Ba2TiS4 (Pnma): theory against experiment

### Volume
| source | value | notes |
|---|---|---|
| lab | 27.27 Å³/atom | diffraction |
| r2SCAN+rVV10 | 27.25 Å³/atom | calculated |
| DFT-r2SCAN | 27.94 Å³/atom | calculated |